Within hybrid DFT (HSE06), GaB$_4$N$_4$P in R3m, no. 160 is found to have a computed E$_{gap}$ of 0.49 eV.

Within WC, intermetallic NbMn$_4$Pb in F$\bar{4}$3m, no. 216 is found to have a total magnetic moment per atom of 1.48 μ_B/atom.

intermetallic BaCdAg$_2$Zn in F222, no. 22 was studied in HISS, where its N(E) within ~0.2 eV of E$_F$ equals 0.428 states/eV per atom.

silver bismuth telluride (Ag$_3$BiTe$_4$) in C2/m, no. 12 was studied in DFT-PBEsol, where its cell volume per atom equals 26.4 A^3/atom.

Experimentally, unstrained MnSi (P213) has a highest zone-centre phonon of 452 cm⁻¹ (single crystal, 17 K, Raman scattering). FeSi-type manganese monosilicide ((001) plane strained biaxially by +0.75%) was studied in DFT (r2SCAN) (remark: without LO-TO splitting), where its top zone-centre optical mode equals 440 cm⁻¹.

Within DFT-PBEsol, calcium lanthanum tantalum oxide (Ca$_2$LaTaO$_6$) in R$\bar{3}$, no. 148 ((0001) plane strained biaxially by -0.8%) (remark: without LO-TO splitting) is found to have a top zone-centre optical mode of 761 cm⁻¹.

CsNaLiTaS$_4$ in I$\bar{4}$, no. 82 was studied in Hartree-Fock, where its G$_{VRH}$ equals 9.21 GPa, its Young's modulus (Voigt–Reuss–Hill average) equals 23.97 GPa, its largest normal-mode wavenumber at the simulation cell's Brillouin-zone center equals 459.1 cm⁻¹, its ΔH$_{mix}$ relative to CsNa$_2$TaS$_4$ (I$\bar{4}$2m) and CsLi$_2$TaS$_4$ (I$\bar{4}$2m) equals -7.697 meV per atom, its ν (Hill average) equals 0.301 and its longitudinal wave velocity of the polycrystalline aggregate equals 3.204 km s⁻¹.

MgScCu in I4mm was studied in DFT-PBEsol, where its formation enthalpy equals -0.12 eV atom⁻¹.